Simulation summary

DFT-r2SCAN run on rock-salt RbBr [Fm-3m], (110) surface, 14.9 Å film finished: E_vac − E_VBM = 5.70 eV
DFT-HSE06 run on rhombohedral BiI3 [R-3], sheet, 1 layer (remark: doubtful: the k-points may have missed a band edge, or a crossing of bands) finished: E_vac − E_VBM = 7.08 eV [experiment: BiI3 (R-3): ionisation energy = 6 eV (film, ultraviolet photoelectron spectroscopy)]
DFT (LDA) run on SnBiSbTe4 [C2/m], sheet, 2 layers finished: E_vac − E_VBM = 5.03 eV
DFT-PBE run on YScN2, (100) slab, approximately 8 Å thick, {110} in cubic notation, with gallium replacing the outermost yttrium finished: E_vac − E_VBM = 4.56 eV
DFT-PBE run on (11-20)-oriented HgCdSe2 surface [No. 156], thickness t = 8.8 Å finished: E_vac − E_VBM = 5.65 eV
DFT-PBEsol run on (11-20)-oriented BaSrF2I2 surface [No. 166], thickness t = 6.4 Å finished: E_vac − E_VBM = 5.47 eV
AM05 run on α-cristobalite SiO2 [P41212], (100) surface, 5.0 Å film finished: E_vac − E_VBM = 8.49 eV [experiment: SiO2 (amorphous): ionisation energy = 9.4 eV]
PBEsol+U run on (010)-oriented Li2TiO3 surface [No. 71], thickness t = 7.9 Å finished: E_vac − E_VBM = 6.02 eV
DFT-PBE run on (110)-oriented zinc-blende GaN surface [No. 216], thickness t = 9.5 Å finished: E_vac − E_VBM = 5.81 eV [experiment: GaN (P63mc): ionisation energy = 7.5 eV (p-type; sum of electron affinity and band gap)]
PBE0@PBE run on (101)-oriented NaGaSe2 surface [No. 140], thickness t = 7.4 Å finished: E_vac − E_VBM = 6.44 eV
DFT-r2SCAN run on (100)-oriented Al5P2As3 surface [No. 119], thickness t = 7.9 Å finished: E_vac − E_VBM = 5.74 eV
DFT (LDA) run on MgBe2As2 [P-3m1], (11-20) surface, 15.1 Å film finished: E_vac − E_VBM = 4.65 eV
DFT-PBE run on (010)-oriented SiGe surface [No. 40], H-capped slab of thickness 22.2 Å finished: E_vac − E_VBM = 4.51 eV
DFT-PBEsol run on Ge4STeSe2, atomically thin sheet (remark: doubtful) finished: E_vac − E_VBM = 4.18 eV
r2SCAN+SOC run on lautite (CuAsS), (100) surface plane, thickness t = 11.3 Å finished: E_vac − E_VBM = 4.43 eV
WC run on HAlO2, atomically thin sheet finished: E_vac − E_VBM = 5.94 eV